[PET-OMat-S (machine-learned potential)] Hf5CN4 (I4/mmm, #139), [110] axis strained by -4.5%, remaining dimensions unchanged: elastic strain energy = 47.66 meV atom⁻¹, axial stress under uniaxial loading (tensile positive) = -31.57 GPa
[PBE] GaCr3 (Pm-3n, #223): calculated Eg = 0.00 eV
[AM05] cubic perovskite NbKO3, (001)-plane biaxial strain: +1.5%: average volume per atom = 13.0 A^3/atom [experiment: unstrained NbKO3 (P4mm): volume 12.98 Å³/atom (diffraction)]
[PBE+D3(BJ)] monoclinic InSe, (010)-plane biaxial strain: +2.25%: elastic strain energy = 6.656 meV atom⁻¹, average of the two in-plane principal stresses (tension taken as positive) = 1.783 GPa
[PBEsol] ZrHfS4, 2D slab: length of lattice vector a = 3.616 angstrom, cell length b = 12.51 angstrom, average distance from each atom to its closest neighbor = 2.536 angstrom, geometric thickness (center to center of the outermost atoms) = 2.907 angstrom, minimum first-shell distance around S = 2.530 angstrom, longest S–neighbour distance in the first coordination sphere = 2.550 angstrom
[RPBE] MnBaO2S (P4/mmm, #123): magnetic moment per atom = 0.69 μB/atom
[PBE+D3(BJ)] VBiS4 (P2/m, #10), under uniaxial strain of -0.75% in the [010] direction (remark: doubtful: the average over energy may be far from the value at the Fermi level itself, and can even change the other way): DOS near EF (about ±0.2 eV) = 0.345 states/eV per atom
[HSE06] rhombohedral TiBaO3, (0001)-plane biaxial strain: +1%: calculated Eg = 4.06 eV [experiment: unstrained TiBaO3 (tetragonal, P4mm): band gap 3.2 eV]